ordered Ga0.5Al1.5PBi (R3m) (-1.5% biaxial strain in the (0001) plane) was studied in MACE-MPA-0 (machine-learned potential), where its strain energy equals 3.360 meV atom⁻¹ and its avg. in-plane stress (+ = tension) equals -1.368 GPa.

GaAlCuO4 (Imma) was studied in SOGGA, where its volume equals 10 Å³/atom.

Within DFT-r2SCAN, Nb3Sr2KO10 (P4/mmm) is found to have a crystallographic density Dx of 4.638 g cm⁻³, a mean nearest-neighbour distance of 2.077 Å, a cell length a of 3.926 Å, a lattice parameter c of 15.17 Å and a K-site bond length averaged over the 8 nearest neighbours of 3.129 Å.

In the lab, GeAs (C2/m) shows a highest zone-centre phonon of 308 cm⁻¹ (single crystal, polarized Raman). tetragonal germanium arsenide was studied in DFT-r2SCAN (remark: without LO-TO splitting), where its ω_max(Γ) equals 240 cm^-1.

Measurements on NbSrNO2 (alloy, I4/mcm) find a band gap of 1.9 eV (optical absorption edge). Within DFT-PBEsol, NbSrNO2 (Ima2) is found to have a computed electronic band gap of 1.4 eV.

Within DFT-r2SCAN, ordered Hg0.25Zn0.75S0.5Se0.5 (Amm2) is found to have a volume of 23 Å³/atom.

Within HSE12+SOC, WNb2CN2 (Amm2) (+4.5% shear strain between [010] and [001]) is found to have a computed electronic band gap of 0.0 eV.

Within DFT-r2SCAN, ordered In0.8Al0.2P0.6Sb0.4 (Imm2) (at 4 GPa) is found to have a volume of 26 Å³/atom.